Computed values

Q: What does r²SCAN give for Ta2CuCo3Al3 (Amm2)?
A: The ρ_calc is 9.405 g/cm^3, the avg. NN distance r_NN is 2.478 Å, the lattice parameter a is 2.867 Å, the b lattice parameter is 12.03 Å, the c lattice constant is 6.997 Å and the average distance from Cu to its 13 nearest neighbors is 2.685 Å.

Q: What does HSE06 give for neutral Sr on the Zn site (Sr_Zn) in SrIrZnO5 (C2/c, no. 15) (supercell of 32 atoms)?
A: The DOS within ~0.4 eV of E_F is 0.005 states/eV per atom, the cell spin magnetic moment is 12 μ_B and the largest atomic spin magnetic moment is 1.337 μ_B.

Q: What does optPBE-vdW give for a Rb substitutional on Ba (Rb_Ba) in BaPt3Cu2 (P6/mmm, no. 191) (substituted fraction x = 1/6)?
A: The DOS within ~0.4 eV of E_F is 0.560 states/eV per atom.

Task: estimate the LDA result for a neutral Ge self-interstitial (Ge_i) in CoNi6Ge4 (P3m1, no. 156) (33-atom supercell, elemental reference states) (remark: doubtful: it includes the strain energy of another functional's geometry).
Answer: energy of formation -0.14 eV

Task: estimate the HSE06 result for a Bi substitutional on Te (Bi_Te) (site 2 of 3) in Cd4HgSe2Te3 (Cm, no. 8) (substituted fraction x = 1/9) (remark: doubtful).
Answer: cell spin magnetic moment 0.000 μ_B and largest atomic spin magnetic moment 0.000 μ_B

Q: What does r²SCAN give for the (1 1 0) Y2PdAg surface (P4/mmm, no. 123) (9.9 Å slab)?
A: The theoretical band gap E_g is 0.00 eV.

Task: estimate the rSCAN result for Nb substituting for In in delafossite CuInO2 (R-3m) (1 in 7) (remark: doubtful: it includes the strain energy of another functional's geometry).
Answer: substitution energy E_sub -0.75 eV

Q: What does HSE06 give for Mg4SnTe2Se3 (Cm)?
A: The theoretical band gap E_g is 2.37 eV.

Measurements on YVO3 (Pnma) find an ordered moment of 1.72 μB (low-temperature perovskite phase (below 75 K), single crystal, for V, neutron diffraction magnetic refinement).
Task: estimate the HSE06 result for perovskite YVO3 (Pnma, no. 62).
Answer: largest atomic spin magnetic moment 1.634 μ_B

In experiments on CdI2 (P3m1), the volume is 35.47 Å³/atom (diffraction).
Q: What does HSE06+D3 give for CdI2 (P-3m1, no. 164)?
A: The V/N is 37.2 Å³ per atom.

Task: estimate the mBEEF result for the (1 1 0) MgNi2Al surface (P4/mmm, no. 123) (4.1 Å slab).
Answer: work function φ 4.26 eV

Q: What does MS-PBEl give for K2MnReF12 (R-3m, no. 166)?
A: The net magnetization is 0.25 μB per atom.

Q: What does r2SCAN+SOC give for a neutral Ca self-interstitial (Ca_i) in CaPt3B (P-31m, no. 162) (supercell of 30 atoms)?
A: The DOS within ~0.4 eV of E_F is 0.321 states/eV per atom.

Task: estimate the HSE06 result for trigonal Ge4Sb2Te7.
Answer: theoretical maximum gap around the Fermi energy 0.616 eV and theoretical E_LUMO − E_HOMO 0.616 eV

Q: What does PET-OMat-S (machine-learned potential) give for Ag2Cu4AsPS8 (Pm, no. 6)?
A: The isotropic shear modulus μ (Hill approximation) is 20.84 GPa, the Hill-averaged Young's modulus is 56.63 GPa, the largest normal-mode wavenumber at the simulation cell's Brillouin-zone center is 452.1 1/cm, the alloy formation enthalpy from the Pmn21 parent compounds AgCu2PS4 and AgCu2AsS4 is 2.286 meV atom⁻¹, the Voigt-Reuss-Hill Poisson ratio ν_VRH is 0.359 and the longitudinal acoustic velocity (polycrystalline average) is 4.606 km s⁻¹.

Q: What does LDA give for TiMoCu (P4/nmm, no. 129)?
A: The DOS within ~0.2 eV of E_F is 0.529 states/eV per atom.

Task: estimate the r²SCAN result for the (100) surface of FeCoPt4Ni2 (I4/mmm) (9.5 Å film).
Answer: DOS within ~0.2 eV of E_F 0.896 states/eV per atom, electron spin polarization in an energy window around E_F -60.34 % and largest atomic spin magnetic moment 3.464 μ_B

Task: estimate the SevenNet-0 (machine-learned potential) result for SrLaPd2As2 (Imm2, no. 44).
Answer: bulk modulus B 75 GPa

Task: estimate the GGA-PBEsol result for the (0 1 0) Ga3Al2P4Sb surface (Imm2, no. 44) (7.9 Å slab).
Answer: ionization energy 4.74 eV

Task: estimate the r²SCAN result for Hf2TiRu (P4/mmm, no. 123).
Answer: V/N 18.3 Å³ per atom

Task: estimate the PBEsol+SOC result for EuHg (Pm-3m, no. 221).
Answer: net magnetization 3.46 μB per atom

Q: What does MS-PBEl give for a neutral Ga vacancy defect (Vac_Ga) (site 2 of 2) in BaGa2SiSe6 (P1, no. 1) (supercell of 30 atoms)?
A: The cell spin magnetic moment is 1 μ_B and the largest atomic spin magnetic moment is 0.358 μ_B.

Q: What does HSE06 give for EuVO4 (I41/a, no. 88)?
A: The theoretical band gap E_g is 3.09 eV.

Q: What does GGA-PBEsol give for the (0 0 1) FeNiSe4 surface (P21/c, no. 14) (11.5 Å slab)?
A: The theoretical band gap E_g is 0.00 eV.

Task: estimate the GGA-PBEsol result for neutral Ru on the Ta site (Ru_Ta) in TaRu5 (C2/c, no. 15) (supercell of 36 atoms).
Answer: DOS within ~0.4 eV of E_F 0.995 states/eV per atom

Q: What does GGA-PBEsol give for the (0001) Cs2ThI6 surface (P-3m1, no. 164) (20.5 Å slab)?
A: The ionization energy is 5.81 eV.

Task: estimate the LDA result for a neutral In vacancy defect (Vac_In) (site 2 of 6) in ordered InP0.875As0.125 (Amm2, no. 38) (32-atom supercell, elemental reference states) (remark: doubtful: it includes the strain energy of another functional's geometry).
Answer: energy of formation 4.44 eV

In experiments on ScVO4 (I41/amd), the optical gap is 3.49 eV (77 K, lowest band of the luminescence excitation spectrum).
Q: What does MS0 give for scheelite-type ScVO4 (I41/a, no. 88)?
A: The theoretical maximum gap around the Fermi energy is 2.853 eV and the theoretical E_LUMO − E_HOMO is 2.853 eV.

Q: What does r²SCAN give for the (1 0 0) ordered Mg0.5Zn0.5Se surface (Pmn21, no. 31) (8.2 Å slab)?
A: The conduction band minimum below the vacuum level is 3.33 eV.

Task: estimate the MACE-MPA-0 (machine-learned potential) result for CrIr5 (Cmmm).
Answer: isotropic shear modulus μ (Hill approximation) 219.5 GPa, Hill-averaged Young's modulus 551.9 GPa, Voigt-Reuss-Hill Poisson ratio ν_VRH 0.257, longitudinal acoustic velocity (polycrystalline average) 5.820 km s⁻¹, speed of sound (shear waves, polycrystal) 3.329 km s⁻¹ and Debye temperature Θ_D from the average sound velocity 455.2 K

Task: estimate the r2SCAN+SOC result for neutral Ag on the Zr site (Ag_Zr) (14-fold site) in Zr4PtAg (P4/mmm, no. 123) (24-atom supercell, elemental reference states).
Answer: energy of formation 1.03 eV

Task: estimate the PBEsol+D3 result for the (1 1 0) MgAu2Bi surface (P4/mmm, no. 123) (12.1 Å slab) (remark: doubtful).
Answer: DOS within ~0.2 eV of E_F 0.335 states/eV per atom